Computed values

In the lab, Mn3Sn (P63/mmc) shows a C13 of 18.1 GPa (hexagonal kagome, antiferromagnetic, single crystal, 300 K, resonant ultrasound spectroscopy). rev-vdW-DF2 predicts that Mn3Sn [P63/mmc] has an isotropic shear modulus of 54.0 GPa, an isotropic Young's modulus of 141 GPa, an isotropic Poisson's ratio of 0.309, an elastic constant C11 of 223 GPa, an elastic constant C12 of 90.2 GPa and an elastic constant C13 of 60.9 GPa.
When CaMg(CO3)2 (R-3) is measured, the shear modulus is 45 GPa (dolomite), the Young's modulus is 116.6 GPa (dolomite), the Poisson's ratio is 0.295 (dolomite), the C11 is 205 GPa (dolomite), the C12 is 68.5 GPa (Brillouin scattering) and the C13 is 59 GPa (Brillouin scattering). B3LYP gives dolomite CaMg(CO3)2 [R-3] an isotropic shear modulus of 46.7 GPa, an isotropic Young's modulus of 120 GPa, an isotropic Poisson's ratio of 0.283, an elastic constant C11 of 200 GPa, an elastic constant C12 of 66.6 GPa and an elastic constant C13 of 54.8 GPa.
MS2 gives orthorhombic perovskite LaGaO₃ an isotropic shear modulus of 84.4 GPa, an isotropic Young's modulus of 218 GPa, an isotropic Poisson's ratio of 0.290, an elastic constant C11 of 272 GPa, an elastic constant C12 of 103 GPa and an elastic constant C13 of 113 GPa.
Experimentally, ScAlO3 (Pnma) has a shear modulus of 140 GPa (perovskite, isotropic aggregate). PBE+D3 gives ScAlO₃ perovskite [Pnma] an isotropic shear modulus of 123 GPa, an isotropic Young's modulus of 310 GPa, an isotropic Poisson's ratio of 0.259, an elastic constant C11 of 436 GPa, an elastic constant C12 of 150 GPa and an elastic constant C13 of 133 GPa.
Experiment gives SrCl2 (Fm-3m) a shear modulus of 16.1 GPa (fluorite), a Poisson's ratio of 0.313 (fluorite, single crystal, 300 K, isotropic Hill average from single-crystal elastic constants, ultrasonic pulse), a C11 of 70.2 GPa (195 K, ultrasonic pulse echo) and a C12 of 16 GPa (fluorite, single crystal, 300 K, ultrasonic). B3LYP gives fluorite-type SrCl₂ an isotropic shear modulus of 13.3 GPa, an isotropic Young's modulus of 35.4 GPa, an isotropic Poisson's ratio of 0.325, an elastic constant C11 of 67.6 GPa, an elastic constant C12 of 16.7 GPa and an elastic constant C13 of 16.7 GPa.
When NiSi (Pnma) is measured, the Young's modulus is 132 GPa (average for polycrystalline thin film). RPBE gives MnP-type NiSi [Pnma] an isotropic shear modulus of 73.9 GPa, an isotropic Young's modulus of 192 GPa, an isotropic Poisson's ratio of 0.297, an elastic constant C11 of 254 GPa, an elastic constant C12 of 154 GPa and an elastic constant C13 of 85.7 GPa.
In the lab, GaAs (F-43m) shows a shear modulus of 46.6 GPa, a Young's modulus of 117 GPa, a Poisson's ratio of 0.24, a C11 of 118.1 GPa (zincblende, single crystal, pure) and a C12 of 53.2 GPa. revPBE gives ZB GaAs an isotropic shear modulus of 39.4 GPa, an isotropic Young's modulus of 96.0 GPa, an isotropic Poisson's ratio of 0.217, an elastic constant C11 of 94.2 GPa, an elastic constant C12 of 37.8 GPa and an elastic constant C13 of 37.8 GPa.
Experimentally, WC (P-6m2) has a shear modulus of 280 GPa, a Young's modulus of 696.27 GPa (293 K), a Poisson's ratio of 0.22 (298 K), a C11 of 720 GPa (single crystal), a C12 of 254 GPa (single crystal) and a C13 of 267 GPa (single crystal). MS2 gives hexagonal WC an isotropic shear modulus of 300 GPa, an isotropic Young's modulus of 724 GPa, an isotropic Poisson's ratio of 0.208, an elastic constant C11 of 742 GPa, an elastic constant C12 of 250 GPa and an elastic constant C13 of 186 GPa.